Computed values

Mn3Co3Si2 (P-4m2, no. 115) was studied in PBEsol, where its magnetic moment equals 1.03 Bohr magnetons per atom.

Within PBEsol, CoSnF6 (Fm-3m, no. 225) is found to have a magnetic moment of 0.38 Bohr magnetons per atom.

In experiments on unstrained GdCo3B2 (P6/mmm), the saturation moment per atom is 1.15 μB. GdCo3B2 (P6/mmm) (+1.5% uniaxial strain along [0001]) was studied in r2SCAN, where its magnetic moment equals 1.29 Bohr magnetons per atom.

Within PBE, Mn2Pd3Ag3 (I4mm, no. 107) (+1.5% axial strain in the [001] direction) is found to have a magnetic moment of 1.10 Bohr magnetons per atom.

CuPF4 (Cmmm, no. 65) (pressurized to 8 GPa) was studied in optB88-vdW, where its magnetic moment equals 0.03 Bohr magnetons per atom.

alpha-Sr2VO4 (I4/mmm) was studied in PBEsol, where its magnetic moment equals 0.12 Bohr magnetons per atom.

NaTlNi2O3 (P212121, no. 19) was studied in r2SCAN, where its magnetic moment equals 0.00 Bohr magnetons per atom.

CdMnS2 (Cm, no. 8) (lattice parameters set to CdZnS2 values) was studied in PBEsol, where its magnetic moment equals 1.25 Bohr magnetons per atom.

Within r2SCAN, Ba2MnO3F (P4/nmm) is found to have a magnetic moment of 0.57 Bohr magnetons per atom.

Within PBEsol, MnZnTi2O6 (R3) is found to have a magnetic moment of 0.50 Bohr magnetons per atom.

SrFe2P2O8 (R-3, no. 148) was studied in r2SCAN, where its magnetic moment equals 0.61 Bohr magnetons per atom.

Ru2Co3Ni3 (P4mm) (on the lattice of Fe2Co3Ni3) was studied in PBE, where its magnetic moment equals 0.51 Bohr magnetons per atom.

Within PBEsol, Sr2FeTaO6 (P4/mmm, no. 123) (under uniaxial strain of +1.5% in the [100] direction, other dimensions fixed) is found to have a magnetic moment of 0.36 Bohr magnetons per atom.

KMnF3 (potassium manganese trifluoride) (Imma, no. 74) was studied in r2SCAN, where its magnetic moment equals 0.00 Bohr magnetons per atom.

Within PBEsol, Ba2CoCuO6 (P-3m1, no. 164) (-1.5% axial strain in the [0001] direction) is found to have a magnetic moment of 0.00 Bohr magnetons per atom.

In experiments on Na2NiAlF7 (Imma), the saturation moment per atom is 0.00755 μB (spontaneous moment, extrapolated to 0 K, magnetisation). Within r2SCAN, Na2NiAlF7 weberite is found to have a magnetic moment of 0.00 Bohr magnetons per atom.

Co5AgCu2 (Pm, no. 6) was studied in PBE, where its magnetic moment equals 1.05 Bohr magnetons per atom.

As measured, Fe3RhN (Pm-3m) has a net moment of 1.66 μB/atom (from the saturation magnetisation). Fe3RhN (Pm-3m, no. 221) was studied in RPBE, where its magnetic moment equals 1.86 Bohr magnetons per atom.

Within r2SCAN, FeGa2Te4 (P-42m, no. 111) (remark: not the ground state) is found to have a magnetic moment of 0.57 Bohr magnetons per atom.

Ti2RuIrO8 (Cmm2, no. 35) (-3% axial strain in the [010] direction) was studied in revTPSS, where its magnetic moment equals 0.07 Bohr magnetons per atom.

Mn2Ga7Pb3 (C2/c, no. 15) was studied in PBE, where its magnetic moment equals 0.42 Bohr magnetons per atom.

Within PBEsol, MnFe2Co2 (Imm2, no. 44) (under uniaxial strain of -3% in the [100] direction, other dimensions fixed) (remark: doubtful) is found to have a magnetic moment of 0.32 Bohr magnetons per atom.

In experiments on Mn0.5Cr0.5O2 (alloy, orthorhombically distorted rutile, CaCl2 type, Pnnm) at ambient pressure, the saturation moment per atom is 0.107 μB. Within LDA, CrMnO4 (Cmmm, no. 65) (pressurized to 10 GPa) is found to have a magnetic moment of 0.13 Bohr magnetons per atom.

Experiment gives SrRuO3 (Pnma) a saturation moment per atom of 0.32 μB. Within vdW-DF-cx, cubic SRO (Pm-3m, no. 221) (remark: not the ground state) is found to have a magnetic moment of 0.34 Bohr magnetons per atom.

Co2PtPd (Cmmm) (-1% uniaxial strain along [001]) was studied in PBE, where its magnetic moment equals 1.13 Bohr magnetons per atom.

Sr2RuTiO6 (P4/mmm, no. 123) (+1.6% (001) biaxial strain, out-of-plane dimension fixed) was studied in LDA (remark: doubtful), where its magnetic moment equals 0.02 Bohr magnetons per atom.

MnRhIn2 (Fm-3m, no. 225) (pressurized to 3 GPa) was studied in r2SCAN, where its magnetic moment equals 1.09 Bohr magnetons per atom.

Within PBE, TiNiSi-type MnCoSi (strained +4.5% in shear between [010] and [100]) is found to have a magnetic moment of 1.15 Bohr magnetons per atom.

Within WC, YMn6Sn6 (Y166) (P6/mmm, no. 191) (+1.2% axial strain in the [0001] direction) is found to have a magnetic moment of 1.01 Bohr magnetons per atom.

Experiment gives VBO3 (R-3c) a net moment of 0.362 μB/atom (from static magnetisation). calcite-type vanadium borate was studied in AM05, where its magnetic moment equals 0.40 Bohr magnetons per atom.

Within PBEsol, MnCoSeTe (P3m1) (+1.5% uniaxial strain along [0001]) is found to have a magnetic moment of 0.76 Bohr magnetons per atom.

Within PBEsol, HfCrC (P3m1) (on the lattice of HfMoC) is found to have a magnetic moment of 0.35 Bohr magnetons per atom.